Calculated properties

We ran MACE-MPA-0 (machine-learned potential) on tetragonal Ba1 Ge3 Pd1 (I4mm) (remark: without LO-TO splitting) and found that its highest zone-center phonon frequency is 183 cm-1.
When ZnIrF6 (R-3) is calculated with DFT-r2SCAN (remark: without LO-TO splitting), the highest zone-center phonon frequency is 638 cm-1.
When Cs2CaCd2S4 (C2/m) (on the lattice of Cs2CaCd2Se4) is calculated with DFT-r2SCAN (remark: without LO-TO splitting), the highest zone-center phonon frequency is 277 cm-1.
We ran PET-MAD-S 1.6 (machine-learned potential) on cubic Pd1 Sn1 Zr1 (F-43m) (+2% biaxial strain in the (111) plane) (remark: without LO-TO splitting) and found that its highest zone-center phonon frequency is 199 cm-1.
When orthorhombic ordered In0.2Al0.8P0.2As0.8 (Imm2) is calculated with DFT-PBEsol (remark: without LO-TO splitting), the highest zone-center phonon frequency is 415 cm-1.
We ran DFT-PBEsol on hexagonal Pt5 W1 (P-62m) (at 6 GPa) (remark: without LO-TO splitting) and found that its highest zone-center phonon frequency is 198 cm-1.
When monoclinic Cd1 Mg1 S1 Se2 Zn1 (Cc) is calculated with DFT-r2SCAN (remark: without LO-TO splitting), the highest zone-center phonon frequency is 340 cm-1.
When hexagonal Ba1 Pd1 (P63/mmc) is calculated with DFT-HSE06 (remark: without LO-TO splitting), the highest zone-center phonon frequency is 143 cm-1.
We ran DFT-PBEsol on BiSbOS2 (Ima2) (remark: without LO-TO splitting) and found that its highest zone-center phonon frequency is 438 cm-1.
When tetragonal Al5 Co1 La1 (P4/mmm) is calculated with PET-OMat-S (machine-learned potential) (remark: without LO-TO splitting), the highest zone-center phonon frequency is 365 cm-1.
When hexagonal Ga2S3 (P61) (+2% biaxial strain in the (0001) plane) is calculated with DFT-PBEsol (remark: without LO-TO splitting), the highest zone-center phonon frequency is 391 cm-1. Experiment gives unstrained Ga2S3 (Cc) a highest zone-centre phonon of 407 cm⁻¹ (powder, Raman scattering).
When hexagonal Ag4 V3 (P6/mmm) is calculated with PET-MAD-S 1.6 (machine-learned potential) (remark: without LO-TO splitting), the highest zone-center phonon frequency is 242 cm-1.
When monoclinic ordered Sb2Se2Te0.5S0.5 (P2/m) is calculated with rev-vdW-DF2 (remark: without LO-TO splitting), the highest zone-center phonon frequency is 196 cm-1.
We ran DFT-PBEsol on orthorhombic ordered Sn0.125Ge0.125Si0.75 (Pmm2) (at 4 GPa) (remark: without LO-TO splitting) and found that its highest zone-center phonon frequency is 500 cm-1.
We ran DFT-PBEsol on orthorhombic Ge1 Ti1 (Imm2) (on the lattice of SnGe) (remark: without LO-TO splitting) and found that its highest zone-center phonon frequency is 326 cm-1.
When tetragonal As1 B2 P1 (P-4m2) (at 12 GPa) is calculated with SOGGA11 (remark: without LO-TO splitting), the highest zone-center phonon frequency is 807 cm-1.
We ran DFT-r2SCAN on Ti2VNi (P4/mmm) (remark: without LO-TO splitting) and found that its highest zone-center phonon frequency is 294 cm-1.
When orthorhombic ordered Ta1.5Nb2.5Au (Amm2) (at 8 GPa) is calculated with PET-MAD-S 1.6 (machine-learned potential) (remark: without LO-TO splitting), the highest zone-center phonon frequency is 219 cm-1.
We ran DFT-PBEsol on triclinic ordered PbHf0.5Zr0.5O3 (P1) (at 3 GPa) (remark: without LO-TO splitting) and found that its highest zone-center phonon frequency is 787 cm-1.
When HfTaAg (P4/nmm) is calculated with DFT-HSE06 (remark: without LO-TO splitting), the highest zone-center phonon frequency is 177 cm-1.
We ran DFT-HSE06 on rhombohedral ordered Zn0.5Mg0.5Se0.25Te0.75 (R3m) (+2% uniaxial strain along [11-20]) (remark: without LO-TO splitting) and found that its highest zone-center phonon frequency is 288 cm-1.
We ran DFT (LDA) on Li2SnO3 (Cmmm) (-1.2% uniaxial strain along [100]) (remark: without LO-TO splitting) and found that its highest zone-center phonon frequency is 650 cm-1.
When Pt6GaSb (Fm-3m) is calculated with DFT-HSE06 (remark: without LO-TO splitting), the highest zone-center phonon frequency is 197 cm-1.
When AgZnAlS3 (Cm) (on the lattice of AgZnGaS3) is calculated with DFT-r2SCAN (remark: without LO-TO splitting), the highest zone-center phonon frequency is 474 cm-1.
We ran DFT-r2SCAN on tetragonal Ni2 Re1 Ti3 (P4/mmm) (-3% uniaxial strain along [100]) (remark: without LO-TO splitting) and found that its highest zone-center phonon frequency is 298 cm-1.
We ran MACE-MPA-0 (machine-learned potential) on InNiSn (P4/nmm) (remark: without LO-TO splitting) and found that its highest zone-center phonon frequency is 171 cm-1.
When orthorhombic ordered W0.5Mo0.5Ru (Pmmm) is calculated with optB88-vdW (remark: without LO-TO splitting), the highest zone-center phonon frequency is 215 cm-1.
When Hg2ZnSeTe2 (Imm2) (-3.6% uniaxial strain along [100]) is calculated with Stillinger-Weber (force field) (remark: without LO-TO splitting), the highest zone-center phonon frequency is 300 cm-1.
We ran DFT-r2SCAN on InGa5BAs7 (R3m) (remark: without LO-TO splitting) and found that its highest zone-center phonon frequency is 625 cm-1.
When monoclinic As2 In2 K1 O1 Rb1 (Cm) is calculated with DFT-r2SCAN (remark: without LO-TO splitting), the highest zone-center phonon frequency is 583 cm-1.
When Co2CuAl3 (Cmmm) is calculated with PET-OMat-S (machine-learned potential) (remark: without LO-TO splitting), the highest zone-center phonon frequency is 346 cm-1.
We ran rigid-ion Morse (force field) on wurtzite ZnO (P63mc) (+0.5% uniaxial strain along [1-100]) (remark: without LO-TO splitting) and found that its highest zone-center phonon frequency is 657 cm-1. Measurements on unstrained ZnO (P63mc) find a highest zone-centre phonon of 551.7 cm⁻¹ (single crystal, 10 K, inelastic neutron scattering).